Calculated properties

crystal, symmetry, system, theory, remark, result, experiment
HfN4VZr2, P4mm, (001) plane strained biaxially by -1%, GGA-PBE, -, mean density of states in a window of roughly ±0.2 eV centred on E_F 0.490 states/eV per atom; spin polarization near the Fermi level 29.31 %; largest on-site spin moment 1.410 Bohr magnetons; strain energy per atom 4.253 meV per atom; ⟨σ_∥⟩ (tension positive) -5.841 GPa, -
Fe2O5Sr3, Immm, "ε_biax = +1% in the (001) plane, all other strains zero", DFT-LDA, -, mean density of states in a window of roughly ±0.2 eV centred on E_F 0.503 states/eV per atom; spin polarization near the Fermi level -71.28 %; largest on-site spin moment 2.341 Bohr magnetons, "Fe2O5Sr3 (Immm): ordered moment = 2.76 μB (for Fe, at 1.4 K, by neutron diffraction, on a powder)"
BiFIn2, P4/nmm, -, GGA-PBEsol, -, mean density of states in a window of roughly ±0.2 eV centred on E_F 0.257 states/eV per atom, -
Ti2W3, Fmmm, (010) plane strained biaxially by -2.25%, GGA-PBE, -, mean density of states in a window of roughly ±0.2 eV centred on E_F 1.106 states/eV per atom; strain energy per atom 18.67 meV per atom; ⟨σ_∥⟩ (tension positive) -8.053 GPa, -
Ag3Cu3Sn2, Pm, "ε_[100] = +3%, uniaxial", PW91, "doubtful: the k-mesh, or the interpolation on it, may be too coarse", mean density of states in a window of roughly ±0.2 eV centred on E_F 0.277 states/eV per atom, -
CGeNi, F-43m, at the lattice parameters of NiSiC, BLYP, -, mean density of states in a window of roughly ±0.2 eV centred on E_F 0.387 states/eV per atom; ⟨v_F⟩ 5.644 10⁵ m/s; largest on-site spin moment 0.001 Bohr magnetons, -
Hf2NbSc, Pmm2, (001) plane strained biaxially by +1.5%, rSCAN, -, mean density of states in a window of roughly ±0.2 eV centred on E_F 0.823 states/eV per atom; ⟨v_F⟩ 3.171 10⁵ m/s, -
CoFeNiPd, Pmmm, -, PBE+D2, -, mean density of states in a window of roughly ±0.2 eV centred on E_F 0.776 states/eV per atom; ⟨v_F⟩ 3.328 10⁵ m/s; spin polarization near the Fermi level -61.40 %; largest on-site spin moment 2.968 Bohr magnetons, -
TaMo3, Pm-3n, -, AM05, -, mean density of states in a window of roughly ±0.2 eV centred on E_F 0.758 states/eV per atom, -
AlCu, P4/mmm, -, GGA-PBE, -, mean density of states in a window of roughly ±0.2 eV centred on E_F 0.320 states/eV per atom, -
Pb3Ge2Si, P3m1, -, GGA-PBE, -, mean density of states in a window of roughly ±0.2 eV centred on E_F 0.156 states/eV per atom, -
AuPb4Pd, I422, (001) plane strained biaxially by +1.2%, r²SCAN, -, mean density of states in a window of roughly ±0.2 eV centred on E_F 0.434 states/eV per atom; ⟨σ_∥⟩ (tension positive) 0.871 GPa, -